As measured, MgSeO4 (phase not stated) has a formation enthalpy of -968.04 kJ/mol (298 K). We ran PBEsol on magnesium selenate (space group Cmcm) and found that its formation energy is -1.5 eV per atom.
We ran PBEsol on NaCuH2O2 (space group C2) and found that its formation energy is -1.0 eV per atom.
When a two-dimensional structure of zirconium molybdate (biaxial strain ε∥ = +0.5%) is calculated with LDA, the electron affinity is 5.8 eV.
We ran PBE+U on Li2CuMn3O8 (space group R-3m) and found that its largest spin moment on one atom is 3.180 μB.
We ran TPSS on ordered SnS0.5Se1.5 (space group P3m1) (remark: doubtful: it includes the strain energy of another functional's geometry) and found that its formation energy is -0.4 eV per atom.
When ordered Si3.5Ge0.5C3 (space group R3m) (under an applied pressure of 3 GPa) is calculated with rev-vdW-DF2, the lattice constant a is 3.051 Å, the lattice constant c is 61.20 Å, the density is 3.447 g/cm³, the mean distance to the nearest neighbour is 1.918 Å, the shortest distance from Ge to its first shell of neighbours is 2.490 Å and the longest distance from Ge to its first shell of neighbours is 2.490 Å.
When CuLiSi (space group P-62m) is calculated with r2SCAN, the density of states within about 0.2 eV of the Fermi level is 0.313 states/eV per atom.
In the lab, unstrained WN (hexagonal, P-6m2) shows a density of 15940 kg/m³. We ran PBEsol on tungsten mononitride (space group P63/mmc) (biaxially strained by -1.5% in the (0001) plane) and found that its lattice constant a is 2.789 Å, its lattice constant c is 11.60 Å, its density is 16.82 g/cm³, its mean distance to the nearest neighbour is 2.148 Å, its shortest distance from W to its first shell of neighbours is 2.130 Å and its longest distance from W to its first shell of neighbours is 2.204 Å.
When AlYN2 (space group R3m) is calculated with PBEsol, the hole mass (harmonic mean over directions) is 2.164 m_e, the elastic constant C11 is 206.0 GPa, the elastic constant C12 is 86.83 GPa, the elastic constant C13 is 88.60 GPa and the elastic constant C33 is 310.9 GPa.
We ran PBE on CrHfN (space group Cmmm) and found that its volume is 13 Å³ per atom.
As measured, Fe0.5Ni0.5 (alloy, Fm-3m) has a saturation moment per atom of 1.69 μB (experimental value quoted from Swartzendruber et al.). When tetrataenite (FeNi) is calculated with PBE, the magnetic moment is 1.6 μB per atom.
We ran LDA on Zr2PbBaO6 (space group P4/mmm) (ε = -4.5% along [110], all other strain components zero) and found that its electron effective mass is 0.45 electron masses.
When HfAl2CaO6 (space group Imm2) is calculated with PBE, the calculated smallest direct gap is 4.179 eV.
When Si5C3Ge2 (space group R3m) is calculated with PET-OMAD-S (machine-learned potential), the lowest optical phonon at the zone centre (negative if imaginary) is 72.13 cm⁻¹.
When LiVI2F (space group P2/m) is calculated with PBEsol, the volume is 23 Å³ per atom.
When ordered Zr0.5Ti0.5N (space group P4/mmm) is calculated with PBE, the lattice constant a is 3.151 Å, the lattice constant c is 4.438 Å, the density is 6.296 g/cm³, the mean distance to the nearest neighbour is 2.219 Å, the shortest distance from Ti to its first shell of neighbours is 2.219 Å and the longest distance from Ti to its first shell of neighbours is 2.228 Å.
We ran WC on AlGa2N2Sb (space group P3m1) and found that its density of states within about 0.4 eV of the Fermi level is 0.197 states/eV per atom.
When zinc-blende tin carbide (under uniaxial strain of +1.6% in the [110] direction) is calculated with PBEsol, the density is 6.746 g/cm³, the mean distance to the nearest neighbour is 2.182 Å, the shortest distance from C to its first shell of neighbours is 2.182 Å, the longest distance from C to its first shell of neighbours is 2.191 Å and the mean transverse strain is -0.304 %.
When rutile vanadium dioxide (ferromagnetic) is calculated with LDA, the magnetic moment is 0.3 μB per atom.
When germanium nitride (space group P31c) (biaxially strained by +4.5% in the (0001) plane) is calculated with LDA (remark: doubtful), the hole mass (harmonic mean over directions) is 1.252 m_e and the energy relative to the unstrained cell is 53.87 meV/atom.
When La2PN (space group P4/mmm) is calculated with PBE, the volume is 24 Å³ per atom.
We ran vdW-DF2 on NiMnBr4 (space group P4/nbm) and found that its density of states within about 0.4 eV of the Fermi level is 0.552 states/eV per atom, its spin polarisation near the Fermi level is 96.03 % and its largest spin moment on one atom is 4.558 μB.
We ran HSE06 on a two-dimensional structure of MnCdCl4 (uniaxial strain εyy = +2%, y in-plane and ⊥ shortest lattice vector) and found that its calculated band gap is 4.6 eV.
When VPdLiO4 (space group Imma) is calculated with r2SCAN, the largest spin moment on one atom is 0.000 μB.
Measurements on unstrained Ba2CaWO6 (I4/m) find a volume of 14.76 Å³/atom (diffraction). We ran PBEsol on double perovskite barium calcium tungstate (space group Fm-3m) (biaxially strained by +0.8% in the (001) plane) and found that its volume is 15 Å³ per atom.
In experiments on WSi2 (I4/mmm), the bulk modulus is 222 GPa. We ran PBEsol on C40 tungsten disilicide and found that its bulk modulus is 235 GPa.
When Ge2SiC (space group P3m1) (at 1.5 GPa) is calculated with LDA, the density of states within about 0.2 eV of the Fermi level is 0.416 states/eV per atom and the mean Fermi velocity is 6.528 10⁵ m/s.
When HfBeSi (space group P63/mmc) is calculated with MACE-MPA-0 (machine-learned potential), the volume is 14 Å³ per atom.
We ran r2SCAN0 on ordered Ge0.25Si0.75 (space group P2/m) (biaxially strained by -0.8% in the (100) plane) and found that its calculated band gap is 1.8 eV.
Measurements on unstrained Se (P3121) find a band gap of 1.75 eV (300 K). When trigonal Se (space group P3221) (-3.6% biaxial strain in the (0001) plane) is calculated with LDA (VWN) (remark: doubtful: the gap is so narrow that the bands may be crossed or inverted), the calculated band gap is 0.0 eV.
We ran PBEsol on NiCoSi4 (space group R-3m) (under uniaxial strain of +0.75% in the [0001] direction) and found that its lattice constant a is 3.762 Å, its lattice constant c is 18.64 Å, its density is 5.012 g/cm³, its mean distance to the nearest neighbour is 2.296 Å, its shortest distance from Ni to its first shell of neighbours is 2.322 Å and its longest distance from Ni to its first shell of neighbours is 2.358 Å.
When ordered ZnS0.5Se0.5 (space group P-4m2) (biaxially strained by +1.5% in the (100) plane) is calculated with PET-MAD-S 1.6 (machine-learned potential), the energy relative to the unstrained cell is 3.821 meV/atom and the mean in-plane stress, positive in tension is 1.904 GPa.